Simulation summary

A neutral Hf monovacancy in a sheet of hafnium disulphide (36 atoms per supercell) was studied in LDA (remark: doubtful: the moment doesn't fit the electron count, so bands are partly filled on this k-mesh), where its net spin moment of the cell equals 1.5 μB and its largest spin moment on one atom equals 0.138 μB.
Within vdW-DF-cx, monoclinic SnGeSi8C10 (space group Pm, #6) (remark: doubtful: it includes the strain energy of another functional's geometry) is found to have an energy of mixing from SnSi4C5 and GeSi4C5 in the R3m structure of 0.758 meV/atom.
Within AM05, substitutional Ta on the Nb site (site 3 of 5) in monoclinic Nb5C2N3 (space group Cm, #8) (1 in every 15 substituted) (remark: doubtful: it includes the strain energy of another functional's geometry) is found to have a substitution energy of -0.03 eV.
Within revPBE, the (11-20) surface of trigonal ordered Mg0.5Zn0.5O (space group P3m1, #156) (8.2 Å thick) is found to have a calculated smallest direct gap of 2.208 eV. Experiment gives Mg0.5Zn0.5O (alloy, P63mc) a band gap of 4.5 eV (film).
Within r²SCAN, the (11-20) surface of rhombohedral KO3Br (space group R3m, #160) (11.8 Å thick) is found to have an ionization energy of 6.75 eV.
Within GGA-PBE, neutral interstitial B in tetragonal Ag9InSnSb (space group P4mm, #99) (24 atoms per supercell) is found to have a largest shift of a host atom of 0.261 Å.
Within rev-vdW-DF2, monoclinic Hf2TiSe6 (space group C2/m, #12) is found to have a density of states within about 0.2 eV of the Fermi level of 0.158 states/eV per atom.
Within r²SCAN, trigonal NiAuSn2 (space group P-3m1, #164) is found to have a density of states within about 0.2 eV of the Fermi level of 0.455 states/eV per atom and a mean Fermi velocity of 7.384 10⁵ m/s.
The (100) surface of tetragonal LaFeSi (space group P4/nmm, #129) (16.2 Å thick) was studied in GGA-PBEsol (remark: doubtful), where its density of states within about 0.2 eV of the Fermi level equals 1.124 states/eV per atom.
antifluorite Na2Se (space group Fm-3m) was studied in LDA, where its static dielectric constant equals 6.9.
Within PBE+D3, a neutral Mg monovacancy in rhombohedral InGaMgO4 (space group R3m, #160) (28 atoms per supercell) is found to have a net spin moment of the cell of 2 μB and a largest spin moment on one atom of 0.482 μB.
monoclinic InBiSb6Te12 (space group Pm, #6) was studied in PBE+D3(BJ), where its density equals 6.818 g/cm³, its mean distance to the nearest neighbour equals 3.018 Å, its lattice constant a equals 7.425 Å, its lattice constant b equals 4.283 Å, its lattice constant c equals 19.96 Å and its β of the conventional cell equals 97.21 °.
Within LDA, the (110) surface of cubic RuCoNiAl (space group F-43m, #216) (8.1 Å thick) (remark: doubtful: it includes the strain energy of another functional's geometry) is found to have a surface energy of 2.46 J/m2.
The (11-20) surface of ferroelectric LiTaO3 (space group R3c) (5.2 Å film) was studied in GGA-PBE, where its mean distance to the nearest neighbour equals 1.874 Å, its distance between the film's outermost nuclei equals 4.895 Å and its shortest distance between two atoms equals 1.818 Å.
Within HSE, orthorhombic Mg6SiSn2 (space group Immm, #71) (remark: doubtful: the step to a band edge, which was taken from another method's bands, may not hold here) is found to have a calculated band gap of 0.39 eV.
The (11-20) surface of trigonal CoCuSbAs (space group P3m1, #156) (5.7 Å thick) was studied in GGA-PBEsol, where its mean distance to the nearest neighbour equals 2.366 Å, its distance between the film's outermost nuclei equals 4.378 Å and its shortest distance between two atoms equals 2.256 Å.
The (100) surface of monoclinic TeSe (space group C2, #5) (5.6 Å thick) was studied in GGA-PBEsol, where its surface energy equals 0.33 J/m2.
monoclinic Hf2Ge3SiN8 (space group Pm, #6) was studied in PET-MAD-S 1.6 (machine-learned potential), where its shear modulus (Hill average) equals 30.74 GPa, its Young's modulus (Hill average) equals 86.28 GPa, its highest zone-centre vibration of the computed cell equals 943.4 cm⁻¹, its Poisson's ratio (Hill average) equals 0.403, its longitudinal speed of sound in a polycrystal equals 5.476 km/s and its transverse speed of sound in a polycrystal equals 2.204 km/s.
The (010) surface of orthorhombic cobalt monoboride (space group Pnma, #62) (9.1 Å thick) was studied in GGA-PBEsol, where its work function equals 5.42 eV.
orthorhombic Mg2Bi3SbO12 (space group Cmm2, #35) was studied in GGA-PBEsol, where its transverse speed of sound in a polycrystal equals 3.062 km/s and its elastic Debye temperature equals 438.9 K.
Within GGA-PBEsol, monoclinic HfZrS2TeSe (space group C2, #5) is found to have a mean electron effective mass of 1.25 m_e.
Within MACE-MPA-0 (machine-learned potential), trigonal CSi5 (space group P3m1, #156) is found to have a volume of 17.0 Å³/atom.
A sheet of β-MgCl2 (space group P-3m1) (2 layers) was studied in HSE06@PBE, where its electron affinity equals 1.87 eV.
LaYGa2O6 (space group I-42m) was studied in LDA, where its mean electron effective mass equals 0.81 m_e.
Within HSE06@PBE, the (10-10) surface of wurtzite AlAs (space group P63mc) (7.0 Å film) is found to have a calculated smallest direct gap of 2.399 eV. Experiment gives bulk AlAs (F-43m) a smallest direct gap of 3.0 eV (300 K).
Within GGA-PBE, rhombohedral perovskite lanthanum aluminum oxide is found to have a formation energy of -3.28 eV/atom. Experimentally, it has a formation enthalpy of -3588 kJ/mol for La2Al2O6 (298 K).
A neutral Zn monovacancy (site 2 of 3) in γ-Co2Zn11 (26 atoms per supercell) was studied in GGA-PBEsol, where its mean outward shift of the defect site's first shell of neighbours equals -0.088 Å and its largest shift of a host atom equals 0.229 Å.
The (10-10) surface of trigonal Cu2Al3 (space group P-3m1, #164) (7.2 Å thick) was studied in LDA (remark: doubtful: it includes the strain energy of another functional's geometry), where its surface energy equals 1.73 J/m2.
A neutral Pb-on-Sn antisite defect in tetragonal Pb2SnTiO6 (space group P4mm, #99) (40-atom cell, chemical potentials of the pure elements) was studied in GGA-PBEsol, where its formation energy equals 2.87 eV.
A neutral S monovacancy in a sheet of tungsten disulphide (36 atoms per supercell) was studied in GGA-PBEsol, where its height between the outermost atoms equals 3.254 Å, its mean outward shift of the defect site's first shell of neighbours equals -0.022 Å and its largest shift of a host atom equals 0.092 Å.
monoclinic Na2LiBi3S6 (space group C2/m, #12) was studied in GGA-PBE, where its elastic Debye temperature equals 244.8 K.
Au substituting for Mg (3-fold site) in Mg2AsI (space group P3m1) (under -0.75% of biaxial strain in the (0001) plane (on the ordered crystal's own axes), 1 in 18) was studied in GGA-PBE, where its calculated widest gap near the Fermi level equals 0.655 eV and its calculated gap between filled and empty levels equals 0.000 eV.